{"formula": "Al3PSe3", "sg": "Pc", "xc": "r²SCAN", "ε_∞ (r2SCAN)": 5.94}
{"formula": "enargite-type Cu3PS4", "xc": "r²SCAN", "ε_∞ (r2SCAN)": 8.66}
{"formula": "cubic Pb2MgTeO6", "xc": "r²SCAN", "ε_∞ (r2SCAN)": 5.11}
{"formula": "CsLiCd3O4", "sg": "Cm, monoclinic", "xc": "r²SCAN", "ε_∞ (r2SCAN)": 4.57}
{"formula": "Mg(SO3F)2·2H2O", "sg": "P2_1/c, monoclinic", "xc": "r²SCAN", "ε_∞ (r2SCAN)": 2.09}
{"formula": "demicheleite-(I) (BiSI)", "sg": "Pnma", "xc": "r²SCAN", "ε_∞ (r2SCAN)": 8.39}
{"formula": "CoBC4N4", "sg": "C2/c, monoclinic", "xc": "r²SCAN", "ε_∞ (r2SCAN)": 9.06}
{"formula": "Li2CdSnS4", "sg": "Pmn2_1, orthorhombic", "xc": "r²SCAN", "ε_∞ (r2SCAN)": 4.58}
{"formula": "BaTiWO6", "sg": "P6_322, hexagonal", "xc": "r²SCAN", "ε_∞ (r2SCAN)": 4.18}
{"formula": "BaPtF6", "sg": "R-3, rhombohedral", "xc": "r²SCAN", "ε_∞ (r2SCAN)": 2.73}
{"formula": "monoclinic ScOF", "sg": "P21/c", "xc": "r²SCAN", "ε_∞ (r2SCAN)": 3.50}
{"formula": "Rb3BP2", "sg": "C2/c, monoclinic", "xc": "r²SCAN", "ε_∞ (r2SCAN)": 4.02}
{"formula": "alpha-PbF2", "sg": "Pnma, orthorhombic", "xc": "r²SCAN", "ε_∞ (r2SCAN)": 3.44, "lab value": "PbF2 (fluorite, Fm-3m): electronic permittivity = 2.9 (approximate value)"}
{"formula": "LiTeF5", "sg": "P4/n, tetragonal", "xc": "r²SCAN", "ε_∞ (r2SCAN)": 2.31}
{"formula": "K3TlAc4Se8", "sg": "C2/m", "xc": "r²SCAN", "ε_∞ (r2SCAN)": 5.05}
{"formula": "Rb2KBiBr6", "sg": "I4/m", "xc": "r²SCAN", "ε_∞ (r2SCAN)": 3.08}
{"formula": "Rb2RaSiS4", "sg": "I-42m, tetragonal", "xc": "r²SCAN", "ε_∞ (r2SCAN)": 3.86}
{"formula": "K2PdBr3F", "sg": "Amm2, orthorhombic", "xc": "r²SCAN", "ε_∞ (r2SCAN)": 3.25}
{"formula": "LaB3O6", "sg": "R3, rhombohedral", "xc": "r²SCAN", "ε_∞ (r2SCAN)": 3.61}
{"formula": "LuF3", "sg": "R-3, rhombohedral", "xc": "r²SCAN", "ε_∞ (r2SCAN)": 2.01, "lab value": "LuF3 (Pnma): electronic permittivity = 2.529 (along a, 295 K, polarized infrared reflectance)"}
{"formula": "Pb2Th5O12", "sg": "I4/mmm, tetragonal", "xc": "r²SCAN", "ε_∞ (r2SCAN)": 4.88}
{"formula": "InGaTe2", "sg": "P63mc", "xc": "r²SCAN", "ε_∞ (r2SCAN)": 7.95}
{"formula": "NaTlRe2O8", "sg": "I-4, tetragonal", "xc": "r²SCAN", "ε_∞ (r2SCAN)": 3.28}
{"formula": "hexagonal Y(OH)3", "xc": "r²SCAN", "ε_∞ (r2SCAN)": 3.15}
{"formula": "CdS2O7", "sg": "P2_1/c, monoclinic", "xc": "r²SCAN", "ε_∞ (r2SCAN)": 2.51}
{"formula": "ScPO4", "sg": "I4_1/a, tetragonal", "xc": "r²SCAN", "ε_∞ (r2SCAN)": 3.92}
{"formula": "Cs2ThBr6", "sg": "Fm-3m, cubic", "xc": "r²SCAN", "ε_∞ (r2SCAN)": 3.10}
{"formula": "LiYTe2", "sg": "R-3m, rhombohedral", "xc": "r²SCAN", "ε_∞ (r2SCAN)": 7.46}
{"formula": "Au3SBr", "sg": "Pmma, orthorhombic", "xc": "r²SCAN", "ε_∞ (r2SCAN)": 7.15}
{"formula": "V2O5", "sg": "Cmcm, orthorhombic", "xc": "r²SCAN", "ε_∞ (r2SCAN)": 5.54, "lab value": "V2O5 (Pmmn): electronic permittivity = 4"}
{"formula": "α-BaZn2As2", "sg": "Pnma", "xc": "r²SCAN", "ε_∞ (r2SCAN)": 12.49}
{"formula": "spinel ZnGa2O4", "xc": "r²SCAN", "ε_∞ (r2SCAN)": 3.85, "lab value": "electronic permittivity = 3.78 (single crystal, infrared ellipsometry)"}